Calculated properties

With HSE, we obtain for Ag5 Cd1 Sr1 (space group I-4m2, No. 119) (remark: doubtful) a N(E) within ~0.2 eV of EF of 0.381 states/eV per atom. Calculations on Nb2 S4 Se1 Te3 W2 (space group Pm, No. 6) with r2SCAN+rVV10 yield a formation energy from the elements of -0.73 eV per atom. With HSE, we obtain for Mo1 Ni10 V1 (space group P-1, No. 2) a N(E) within ~0.4 eV of EF of 0.581 states/eV per atom and an energy relative to the composition-weighted average of VNi5 and MoNi5 in their C2/m forms of -0.083 meV per atom. Calculations on Ba1 La1 Na1 O6 W1 (space group F-43m, No. 216) with HSE yield a formation energy from the elements of -2.68 eV per atom. With SevenNet-0 (machine-learned potential), we obtain for Ba1 Cu2 Ni1 (space group R-3m, No. 166) a softest optical mode frequency at q = 0 (negative if unstable) of 45.67 cm-1. With r²SCAN, we obtain for C1 O2 Ti6 (space group P-31m, No. 162) a formation energy from the elements of -1.56 eV per atom. Calculations on Al4 As3 Ga2 P3 (space group P-4m2, No. 115) with r²SCAN yield a mass per unit volume of 3.618 g cm⁻³, an average nearest-neighbor distance of 2.399 angstrom, an a of 3.941 angstrom, a c-axis length of 16.70 angstrom and an avg. NN distance at the As site (4 neighbors) of 2.439 angstrom. With HSE12s, we obtain for diamond (carbon) (+2.4% uniaxial deformation along [111], cell otherwise fixed) a calculated VBM–CBM gap of 5.27 eV. Measurements on unstrained C (diamond, Fd-3m) find a band gap of 5.47 eV. Calculations on F1 Ir1 Se1 (space group R3m, No. 160) with vdW-DF3-opt1 yield a cell volume per atom of 17.1 Å^3/atom. Calculations on Ag1 Al1 S3 Zn1 (space group Cm, No. 8) (in the AgZnGaS3 lattice) with sX-LDA yield a calculated direct band gap of 2.166 eV. With r²SCAN, we obtain for CaPt2SiGe (space group I4mm) a formation energy from the elements of -0.87 eV per atom. Calculations on Al1 B2 Ga1 P4 (space group Pm, No. 6) with r²SCAN yield a cell volume per atom of 15.9 Å^3/atom. Calculations on HgZn4SSe4 (space group I-4m2) with GGA-PBEsol yield a bulk modulus B of 64 GPa. Calculations on SrSi2 (space group P-3m1) with PET-OMAD-S (machine-learned potential) yield a Voigt–Reuss–Hill shear modulus of 31.13 GPa, a VRH-averaged elastic modulus E of 78.55 GPa, a C11 of 116.8 GPa, a C12 of 48.82 GPa, a C13 of 34.68 GPa and a C33 of 59.42 GPa. Calculations on Cd1 K2 Ni1 S4 Sr1 (space group Cm, No. 8) with BEEF-vdW yield a N(E) within ~0.4 eV of EF of 0.348 states/eV per atom, an electron spin polarization in an energy window around EF of -66.50 % and a maximum atom-resolved spin moment of 1.197 Bohr magnetons. Calculations on Bi1 La3 O3 (space group C2/m, No. 12) with GGA-PBEsol yield a cell volume per atom of 21.8 Å^3/atom.